Computed values

PBEsol run on Sn2Pb4S3Se3 (space group P1, no. 1), point defect Ge_Pb (site 4 of 4), substituted fraction x = 1/8 finished: a = 4.194 Å, unit-cell edge length b = 7.239 Å, c-axis lattice parameter = 11.08 Å, average distance from the impurity site to the 6 nearest atoms = 2.852 Å, change in average atomic volume = -1.608 %
r2SCAN run on Zr3SiC (space group Cmcm) finished: a = 3.493 Å, unit-cell edge length b = 11.21 Å, c-axis lattice parameter = 8.820 Å
r2SCAN run on CdZnO2 (space group P1) finished: a = 3.373 Å, unit-cell edge length b = 5.877 Å, c-axis lattice parameter = 5.966 Å, density = 6.240 g cm⁻³, mean NN distance = 2.029 Å, mean Zn–neighbor distance (4 nearest neighbors) = 1.984 Å
PBEsol run on Sc2Co12P7 (space group P-6) finished: a = 8.821 Å, c-axis lattice parameter = 3.472 Å [experiment: a = 8.973, c = 3.531 Å (X-ray diffraction)]
r2SCAN run on A15 PtTi3, point defect Bi_Ti, substituted fraction x = 1/24 finished: a = 5.053 Å, average distance from the impurity site to the 14 nearest atoms = 3.011 Å, change in average atomic volume = 1.820 %
r2SCAN run on YRu2CP (space group C2/c), Ca substituting for Y, 1 in 6 finished: a = 3.784 Å, unit-cell edge length b = 10.96 Å, c-axis lattice parameter = 7.031 Å, average distance from the impurity site to the 4 nearest atoms = 2.651 Å, change in average atomic volume = 0.090 %
r2SCAN run on InAu3Pd (space group C2/c, no. 15), point defect Hg_In, substituted fraction x = 1/6 finished: a = 4.084 Å, unit-cell edge length b = 21.56 Å, c-axis lattice parameter = 3.981 Å, average distance from the impurity site to the 12 nearest atoms = 2.933 Å, change in average atomic volume = 0.104 %
PBEsol run on Ta2Nb5, (0001) film, about 13 Å thick ({111} on the underlying cubic axes) finished: a = 4.629 Å, mean NN distance = 2.715 Å, height difference Δz between the highest and lowest atoms = 11.60 Å
r2SCAN run on AuPd2Te6 (space group P-31m, no. 162) finished: a = 7.133 Å, c-axis lattice parameter = 5.175 Å, density = 8.559 g cm⁻³, mean NN distance = 2.741 Å, shortest interatomic distance = 2.729 Å
PBEsol run on Ge4SSe3, 2D sheet finished: a = 7.806 Å, unit-cell edge length b = 8.116 Å, height difference Δz between the highest and lowest atoms = 2.636 Å
r2SCAN run on chalcopyrite CuBS2, point defect Mn_B, substituted fraction x = 1/8 finished: a = 5.010 Å, c-axis lattice parameter = 9.328 Å, average distance from the impurity site to the 4 nearest atoms = 2.273 Å, change in average atomic volume = 4.089 %
r2SCAN run on RuPtAl4 (space group R-3m) finished: a = 4.138 Å, c-axis lattice parameter = 20.46 Å
r2SCAN run on MgZrIrIn (space group F-43m), Hg substituting for In, 1 in 8 finished: a = 6.598 Å, average distance from the impurity site to the 8 nearest atoms = 2.857 Å, change in average atomic volume = 0.040 %
r2SCAN run on Al2Ga4P3Sb3 (space group Pm, no. 6) finished: a = 7.121 Å, unit-cell edge length b = 4.108 Å, c-axis lattice parameter = 10.07 Å
HSE06 run on BiLiBaTe3 (space group P21/m, no. 11) finished: a = 9.450 Å, unit-cell edge length b = 4.566 Å, c-axis lattice parameter = 9.972 Å, density = 5.874 g cm⁻³, mean NN distance = 3.010 Å, angle between the a and c axes of the conventional cell = 104.7 deg
r2SCAN run on Co3Ru2 (space group P3m1, no. 156), point defect Ni_Ru (site 4 of 4), with 25% nickel finished: a = 2.582 Å, c-axis lattice parameter = 20.28 Å, average distance from the impurity site to the 12 nearest atoms = 2.573 Å, change in average atomic volume = -2.755 %